Simulation summary

SevenNet-0 (machine-learned potential) run on ordered Ta0.5Nb0.5W [Pmmm] finished: formation energy per atom = -0.15 eV atom⁻¹
rev-vdW-DF2 run on TiMo3Se5Te3 [Cm], +2.25% biaxial strain in the (100) plane, other dimensions held finished: DOS near EF (about ±0.4 eV) = 0.414 states/eV per atom, elastic strain energy = 10.41 meV atom⁻¹, mean in-plane stress σ∥ (positive = tensile) = 3.228 GPa
HSE06 run on MgCdSc3Ag [I4/mmm], -2% biaxial strain in the (110) plane finished: calculated band gap Eg = 0.00 eV
PBEsol run on Ba2LaTaO6 [C2/m], +0.5% uniaxial strain along [100] finished: elastic strain energy = 0.152 meV atom⁻¹, stress along the uniaxial loading direction (positive for tension) = 0.769 GPa
LDA run on VAl4 [Im-3m] finished: degree of spin polarisation around EF = -52.53 %, maximum atom-resolved spin moment = 0.521 μB
LDA run on BiGaSO6 [P312] finished: atomic volume = 11.1 Å³ per atom
HSE06 run on Pt3Au2Ga2 [R-3m] finished: calculated band gap Eg = 0.00 eV
rSCAN run on Hf3MoCo2Ge3 [Amm2] finished: DOS near EF (about ±0.2 eV) = 0.504 states/eV per atom
HSE06 run on Ti2Fe3Al [P4/mmm] finished: DOS near EF (about ±0.2 eV) = 0.355 states/eV per atom
PBEsol run on BaVAs2O8 [C2/m] finished: atomic volume = 14.3 Å³ per atom [expt.: BaVAs2O8 (P21/c): volume = 13.99 Å³/atom (diffraction)]
r2SCAN run on LaAu2CdGa2 [P-3m1] finished: DOS near EF (about ±0.2 eV) = 0.470 states/eV per atom
TM run on D019 Fe3Ga [P63/mmc], -3% biaxial strain in the (0001) plane finished: DOS near EF (about ±0.2 eV) = 0.755 states/eV per atom, degree of spin polarisation around EF = 9.24 %, maximum atom-resolved spin moment = 2.145 μB [expt.: unstrained Fe3Ga (Fm-3m): ordered moment = 2.5 μB (for Fe)]
r2SCAN run on HfTi2PdNi3Sb4 [Pm] finished: atomic volume = 18.6 Å³ per atom
HSEsol run on Sc2PdSb3 [P-4m2], -1.5% biaxial strain in the (001) plane finished: calculated band gap Eg = 0.00 eV
TPSS run on YAlTa2O8 [I-4] (remark: doubtful) finished: mh* (harmonic average over directions) = 1.876 m0
optB88-vdW run on SrCaAsN [Cmcm] (remark: doubtful: it includes the strain energy of another functional's geometry) finished: formation energy per atom = -0.95 eV atom⁻¹
PET-OMAD-S (machine-learned potential) run on InAl7N2P6 [Pmm2], -2.4% uniaxial strain along [010] finished: atomic volume = 17.8 Å³ per atom
r2SCAN run on CdCuZn2O4 [P2/m] finished: ρ_calc = 7.189 g/cm^3, average nearest-neighbor distance = 2.050 Å, lattice constant a = 5.361 Å, b-axis lattice constant = 3.104 Å, c-axis length = 5.382 Å, conventional unit-cell parameter β = 107.0 degrees
MS0 run on V6C3B [R3] finished: calculated band gap Eg = 0.00 eV
HSE06+D3(BJ) run on montroydite (mercury monoxide), -0.8% uniaxial strain along [010] finished: calculated lowest direct band-gap energy E_dir = 2.667 eV, median optical transition energy E_med = 6.855 eV
BLYP run on In4AlP4Sb [Imm2] finished: calculated band gap Eg = 0.00 eV
rev-vdW-DF2 run on GeBiSbSe4, sheet finished: calculated lowest direct band-gap energy E_dir = 0.825 eV
PBEsol+SOC run on NbIr2Co [P4/mmm] finished: DOS near EF (about ±0.2 eV) = 0.532 states/eV per atom
r2SCAN run on ZrPtNi3Pd [R3m] finished: lattice constant a = 4.813 Å, c-axis length = 12.17 Å, ρ_calc = 11.60 g/cm^3, average nearest-neighbor distance = 2.542 Å